Calculated properties

| Compound | Symmetry | Case | Theory | Remark | Calculated band gap [eV] | lab value |
|---|---|---|---|---|---|---|
| MgMoO4 | No. 125 | - | r²SCAN | - | 2.42 | MgMoO4 (C2/m): band gap = 4.97 eV (single crystal, optical absorption edge) |
| SrMnSb2 | P4/nmm | (100) surface, 4.4 Å film | r²SCAN | not the ground state | 0.00 | - |
| PtSn2 | P21/c | (001) surface, 12.0 Å film | HSE06 | - | 0.00 | - |
| Y5GaAl4 | P4/mmm | - | HISS | - | 0.00 | - |
| Cs2PtNiH6 | No. 164 | - | PBEsol | doubtful: the gap is so narrow that the bands may be crossed or inverted | 0.03 | - |
| MgYAl4 | - | (100)-oriented slab, approximately 9 Å in thickness, {11-20}-oriented in the parent hexagonal frame, silver in place of the outermost magnesium | HSEsol | - | 0.00 | - |
| Li2SiF6 | P321 | - | evGW0@PBEsol | - | 13.61 | - |
| AgGaClBr3 | No. 1 | - | HSEsol | - | 4.21 | - |
| MgAg2SiS4 | No. 121 | - | HSE06 | - | 2.62 | - |
| Zr4C2PSe | P-6m2 | - | PBEsol | - | 0.00 | - |
| NaRuBi2O6 | No. 14 | - | HSE06 | not the ground state | 1.34 | - |
| Cd3Se2Te | No. 44 | - | HISS | - | 1.64 | - |
| HfGeTe | - | (100)-oriented slab, thickness ~10 Å, Pb replacing the outermost Ge atoms | PBEsol | - | 0.00 | - |
| IrCo5 | P-62m | - | HSE06 | - | 0.00 | - |
| Hg3S2Se(11-20) slab | No. 156 | 8.4 Å thick film | HSEsol+SOC | doubtful: the cells may differ in a second way, such as a distortion that only some of them made, so their differences needn't come from the stated change | 1.39 | - |
| Tl2InWO3F3 | No. 146 | - | HSE06 | - | 3.81 | - |
| CaI2 | No. 166 | free-standing 2D crystal, layer count 1 | r2SCAN+D3(BJ) | - | 4.35 | bulk CaI2 (P-3m1): band gap = 6.0 eV |
| AuSn5Sb4(100) slab | No. 139 | 8.5 Å thick film | HSE06 | - | 0.00 | - |
| Sb6S2Se2Te5 | No. 12 | free-standing 2D crystal, layer count 1 | HISS | - | 1.16 | - |
| In2AlAs3(10-10) slab | No. 186 | 7.3 Å thick film | r²SCAN | - | 1.32 | - |
| BaAsF(001) slab | No. 63 | 10.8 Å thick film | HISS+SOC | - | 0.00 | - |
| ordered Zr1.5Ti0.5NbSb | No. 107 | - | N12 | - | 0.00 | - |
| YbPd2Si(010) slab | No. 62 | 10.3 Å thick film | HSE06 | - | 0.00 | - |
| Y3PtPd2Sn3 | P-62m | - | HSEsol | - | 0.00 | - |